At the PBE level, Zn2SSe in P-4m2 (+1% biaxial strain in the (001) plane) (remark: without LO-TO splitting) shows an ω_max(Γ) of 266 cm^-1.
At the PET-OMAD-S (machine-learned potential) level, AlInYN3 in C2/m (remark: without LO-TO splitting) shows an ω_max(Γ) of 710 cm^-1.
According to PET-OMAD-S (machine-learned potential), cubic tricesium antimonide (+1.6% biaxial strain in the (110) plane) (remark: without LO-TO splitting) has an ω_max(Γ) of 73 cm^-1.
According to r2SCAN, VHfN2 in P-6m2 (remark: without LO-TO splitting) has an ω_max(Γ) of 656 cm^-1.
According to PBE, rutile germanium(IV) oxide in P4_2/mnm (-0.75% uniaxial strain along [110]) (remark: without LO-TO splitting) has an ω_max(Γ) of 794 cm^-1. Experimentally, unstrained GeO2 (rutile, P42/mnm) has a highest zone-centre phonon of 870 cm⁻¹ (single crystal, nonpolarized backscattering Raman).
According to PBE, LiC in Immm (-0.75% biaxial strain in the (100) plane) (remark: without LO-TO splitting) has an ω_max(Γ) of 1888 cm^-1. In experiments on unstrained LiC (Immm), the highest zone-centre phonon is 1872 cm⁻¹ (powder, Raman at room temperature).
At the PBEsol level, yttrium monoaluminate in R32 (-3% uniaxial strain along [0001]) (remark: without LO-TO splitting) shows an ω_max(Γ) of 707 cm^-1.
At the PBEsol level, a sheet of MoS2 (remark: without LO-TO splitting) shows an ω_max(Γ) of 473 cm^-1.
According to r2SCAN, half-Heusler CoZrSb in F-43m (remark: without LO-TO splitting) has an ω_max(Γ) of 235 cm^-1.
According to PET-OMAD-S (machine-learned potential), ordered Ga0.5Al0.5Sb in Pmc2_1 (remark: without LO-TO splitting) has an ω_max(Γ) of 313 cm^-1.
According to PET-OMAD-S+D3(BJ) (machine-learned potential), AlSc5N6 in C2/m (remark: without LO-TO splitting) has an ω_max(Γ) of 716 cm^-1.
According to PBEsol, Ca2ZrSnO6 in Fm-3m (remark: without LO-TO splitting) has an ω_max(Γ) of 866 cm^-1.
According to r2SCAN, NaRbSe in F-43m (remark: without LO-TO splitting) has an ω_max(Γ) of 124 cm^-1.
According to SevenNet-l3i5+D3(BJ) (machine-learned potential), Ge3As4 in I-43d (remark: without LO-TO splitting) has an ω_max(Γ) of 234 cm^-1.
At the PBE level, PbLi4Se2I2 in P4/mmm (+2.4% uniaxial strain along [100]) (remark: without LO-TO splitting) shows an ω_max(Γ) of 410 cm^-1.
According to PET-OMat-S (machine-learned potential), ZrTiSiGe in Pmm2 (remark: without LO-TO splitting) has an ω_max(Γ) of 349 cm^-1.
According to MACE-MPA-0+D3(BJ) (machine-learned potential), rutile SnO2 in P42/mnm (remark: without LO-TO splitting) has an ω_max(Γ) of 727 cm^-1. Experimentally, it has a highest zone-centre phonon of 776 cm⁻¹ (rutile, single crystal, B2g, Raman).
According to PET-OMat-S (machine-learned potential), Ni3Fe5 in C2 (remark: without LO-TO splitting) has an ω_max(Γ) of 307 cm^-1.
According to PBEsol, TiMg4SiO8 in F-43m (remark: without LO-TO splitting) has an ω_max(Γ) of 803 cm^-1.
According to PET-OMAD-S (machine-learned potential), ordered InSb0.75P0.25 in P-43m (remark: without LO-TO splitting) has an ω_max(Γ) of 277 cm^-1.
According to PBE, Hf2CN in P4/mmm (-2.4% biaxial strain in the (001) plane) (remark: without LO-TO splitting) has an ω_max(Γ) of 598 cm^-1.
According to MACE-MPA-0 (machine-learned potential), TiLi4CO6 in C2 (remark: without LO-TO splitting) has an ω_max(Γ) of 1404 cm^-1.
According to LDA, B2CS in P3m1 (remark: doubtful: it relaxed to a cell whose proportions differ from the given one's by over 8%; without LO-TO splitting) has an ω_max(Γ) of 1027 cm^-1.
At the PET-OMAD-S (machine-learned potential) level, Ge2Bi2STe4 in Cm (remark: without LO-TO splitting) shows an ω_max(Γ) of 206 cm^-1.
At the MACE-MPA-0 (machine-learned potential) level, IrSrBaO4 in I4mm (remark: without LO-TO splitting) shows an ω_max(Γ) of 555 cm^-1.
According to PBEsol, ZrGeO4 in P-4m2 (remark: without LO-TO splitting) has an ω_max(Γ) of 699 cm^-1. Measurements on ZrGeO4 (I41/a) find a highest zone-centre phonon of 802 cm⁻¹ (powder, Raman spectroscopy).
At the PET-OMAD-S (machine-learned potential) level, In2GaAs2Sb in P3m1 (remark: without LO-TO splitting) shows an ω_max(Γ) of 236 cm^-1.
At the PBE level, BiAgO2 in R-3m (+0.5% biaxial strain in the (0001) plane) (remark: without LO-TO splitting) shows an ω_max(Γ) of 521 cm^-1.
According to SevenNet-l3i5 (machine-learned potential), SnHfSi2O8 in I-4m2 (remark: without LO-TO splitting) has an ω_max(Γ) of 968 cm^-1.
At the PBE+rVV10L level, HgHF in F-43m (remark: without LO-TO splitting) shows an ω_max(Γ) of 228 cm^-1.
At the PET-OMAD-S (machine-learned potential) level, ordered InP0.2Sb0.8 in R3m (remark: without LO-TO splitting) shows an ω_max(Γ) of 295 cm^-1.
According to CHGNet 0.3.0 (machine-learned potential), NdS in Fm-3m (-2.4% uniaxial strain along [001]) (remark: without LO-TO splitting) has an ω_max(Γ) of 198 cm^-1.